Computed values

Re12Co12Al5 (space group I-43m) by PBE -> maximum spin magnetic moment on a single atom 0.740 μB
SrFe2HfO6 (space group R3) by mBJ -> maximum spin magnetic moment on a single atom 4.029 μB
Ni4SnGeO8 (space group F-43m) by r²SCAN -> maximum spin magnetic moment on a single atom 1.670 μB
Mn3FeP4O16 (space group Pm) by PBE+U -> maximum spin magnetic moment on a single atom 4.340 μB
Ba$_{6}$V$_{5}$PtO$_{18}$ (barium vanadium platinum oxide) (space group P1) by PBE+U -> maximum spin magnetic moment on a single atom 1.810 μB
NaFeSn$_{2}$O$_{6}$ (sodium iron tin oxide) (space group C2/c), (001) plane strained biaxially by +0.8% by r²SCAN (remark: not the ground state) -> maximum spin magnetic moment on a single atom 4.123 μB, strain energy 0.490 meV atom⁻¹, mean in-plane stress (negative in compression) 0.846 GPa
Ni$_{3}$TeO$_{6}$ (space group R3), (0001) plane strained biaxially by +2% by PBEsol -> maximum spin magnetic moment on a single atom 1.474 μB, strain energy 7.177 meV atom⁻¹, mean in-plane stress (negative in compression) 5.804 GPa [lab value: unstrained Ni3TeO6 (R3): ordered moment 1.93 μB (for Ni, 1.5 K, neutron powder diffraction)]
CuCo2O4 (space group Fd-3m), +1.6% biaxial strain in the (001) plane, other dimensions held by PBE -> maximum spin magnetic moment on a single atom 0.262 μB, strain energy 5.795 meV atom⁻¹, mean in-plane stress (negative in compression) 6.227 GPa
VNb$_{3}$S$_{4}$Se$_{4}$ (space group P$\bar{3}$m1), +2% biaxial strain parallel to (0001), zero out-of-plane strain by PBE+D3(BJ) (remark: doubtful) -> maximum spin magnetic moment on a single atom 0.818 μB
RuCoSi$_{2}$ (ruthenium cobalt silicide) (space group P2$_{1}$) by r²SCAN -> maximum spin magnetic moment on a single atom 0.986 μB
Ba$_{3}$CoVO$_{7}$ (barium cobalt vanadium oxide) (space group Aea2) by r²SCAN -> maximum spin magnetic moment on a single atom 2.790 μB
LiFe$_{11}$O$_{17}$ (lithium iron oxide) (space group Cm) by r²SCAN -> maximum spin magnetic moment on a single atom 4.080 μB
Sr$_{2}$TiCoO$_{6}$ (strontium titanium cobalt oxide) (space group P4/mmm) by LDA (remark: doubtful: the k-mesh, or the interpolation on it, may be too coarse) -> maximum spin magnetic moment on a single atom 1.209 μB
Li$_{2}$CrOF$_{4}$ (space group Cmcm) by PBE+U -> maximum spin magnetic moment on a single atom 2.390 μB
K$_{2}$AgFeF$_{6}$ (potassium silver iron fluoride) (space group Fm$\bar{3}$m) by RPBE (remark: not the ground state) -> maximum spin magnetic moment on a single atom 4.095 μB
LiFeS$_{2}$ (lithium iron sulfide) (space group C2/m) by HSE06 (remark: not the ground state) -> maximum spin magnetic moment on a single atom 1.101 μB